{"compound": "monoclinic LaFe4Al8", "space_group": "No. 12", "system": "Zn on the Al site (ZnAl) (10-fold site), site fraction 1/16", "method": "PBEsol", "unit-cell parameter a [Å]": 10.09, "b-axis length [Å]": 8.739, "lattice constant c [Å]": 4.982, "average distance from the dopant site to its 10 nearest neighbors [Å]": 2.662, "volume change per atom [%]": -0.072}
{"compound": "CuBC4N4", "space_group": "P-43m", "system": "Ti substituting for Cu, 1 in 4", "method": "r2SCAN", "unit-cell parameter a [Å]": 5.420, "average distance from the dopant site to its 4 nearest neighbors [Å]": 2.030, "volume change per atom [%]": 1.950}
{"compound": "TaPd2Cu", "space_group": "I4/mmm", "system": "(100) surface, 7.7 Å film", "method": "r2SCAN+SOC", "mean density of states in a window of roughly ±0.2 eV centred on EF [states/eV per atom]": 0.716}
{"compound": "tetragonal MgPtAl5", "space_group": "No. 123", "system": "neutral Al-site vacancy (VAl) (12-fold site), cell size N_atoms = 28", "method": "PBEsol", "mean density of states in a window of roughly ±0.4 eV centred on EF [states/eV per atom]": 0.369}
{"compound": "trigonal In2Al2PAs3 (11-20) surface", "space_group": "No. 156", "system": "film 6.2 angstroms in thickness", "method": "HSE06", "electron affinity χ [eV]": 4.1}
{"compound": "tetragonal IrNiSn4", "space_group": "No. 123", "method": "MACE-MPA-0 (machine-learned potential)", "formation energy per atom [eV per atom]": -0.2}
{"compound": "hexagonal ErCuSi", "space_group": "No. 194", "experiment": "ordered moment = 9.1 μB (for Er, neutron powder diffraction)", "method": "r2SCAN", "mean density of states in a window of roughly ±0.4 eV centred on EF [states/eV per atom]": 1.167, "electron spin polarization in an energy window around EF [%]": -66.35, "highest spin moment of any atom [μ_B]": 2.962}
{"compound": "HgZnSe2", "space_group": "I-42d", "method": "PBEsol", "bulk modulus K [GPa]": 58}
{"compound": "TiNbWN3", "space_group": "P3m1", "method": "LAK", "mean density of states in a window of roughly ±0.4 eV centred on EF [states/eV per atom]": 0.266}
{"compound": "tetragonal ZnPbS2", "space_group": "No. 123", "method": "SCAN", "remark": "doubtful: it includes the strain energy of another functional's geometry", "mixing energy relative to PbS and ZnS in the Fm-3m structure [meV per atom]": 232.2}
{"compound": "monoclinic Ni2Zr3Ge4", "space_group": "No. 12", "method": "PBEsol", "remark": "without LO-TO splitting", "highest-frequency Γ mode without LO–TO splitting [cm^-1]": 309}
{"compound": "monoclinic In2MnNiO6 (010) surface", "space_group": "No. 14", "system": "film 5.3 angstroms in thickness", "method": "r2SCAN+rVV10", "remark": "doubtful: the result may have an error that comes from the set-up or the analysis", "highest spin moment of any atom [μ_B]": 2.612}
{"compound": "tetragonal Fe2Al3", "space_group": "No. 139", "system": "neutral Al on the Fe site (AlFe), 25-atom simulation cell, Fe-rich chemical potentials", "method": "r2SCAN", "E_form [eV]": 0.7}
{"compound": "hexagonal Ca2NI", "space_group": "No. 194", "system": "Sr on the Ca site (SrCa), site fraction 1/16", "method": "PBEsol", "substitution energy [eV]": 0.3}
{"compound": "ZrCuAl", "space_group": "P-62m", "system": "(10-10) surface, 22.7 Å film", "method": "HSEsol", "mean density of states in a window of roughly ±0.2 eV centred on EF [states/eV per atom]": 0.454}
{"compound": "monoclinic Ga6NP2As3", "space_group": "No. 5", "system": "neutral interstitial H atom (H_i), 36-atom cell, μi = μi(pure element)", "method": "LDA", "remark": "doubtful: it includes the strain energy of another functional's geometry", "E_form [eV]": 0.2}